Calculated properties

According to LDA, Ge₅Si (010) in Imm2 (H-terminated 12.1 Å slab) has an electron affinity of 3.7 eV.
At the r2SCAN+rVV10 level, the (110) surface of YScInN3 in I4mm (7.0 Å film) shows a surface energy of 1.2 J/m2.
According to LDA, the (001) surface plane of Ag-Al compound AgAl₅ in P2/m (t_film = 20.8 Å) has a work function of 4.2 eV.
According to SevenNet-0 (machine-learned potential), the hafnium zirconium molybdenum boride HfZr₂MoB₈ in Pmmm has a shear modulus (Hill average) of 105.2 GPa, a Young's modulus (Hill average) of 278.2 GPa and a Poisson's ratio (Hill average) of 0.322.
At the GGA-PBEsol level, the (010) surface plane of titanium silicide TiSi in Cmmm (t_film = 16.8 Å) (remark: doubtful: it includes the strain energy of another functional's geometry) shows a surface energy of 1.5 J/m2.
According to HSE06@PBE, a 2D form of BiSbSe₂Te in R3m (3 layers thick) has a calculated band gap of 1.1 eV. In experiments on bulk BiSbSe2Te (alloy, R-3m), the band gap is 0.16 eV (300 K, onset of infrared transmittance).
At the rev-vdW-DF2 level, a 2D form of HfSnS₃Se (remark: doubtful) shows a work function of 6.4 eV.
At the PET-OMat-S (machine-learned potential) level, the hafnium titanium nickel silicide HfTi₂NiSi₄ in Pm shows a shear modulus (Hill average) of 47.64 GPa, a Young's modulus (Hill average) of 125.6 GPa and a Poisson's ratio (Hill average) of 0.318.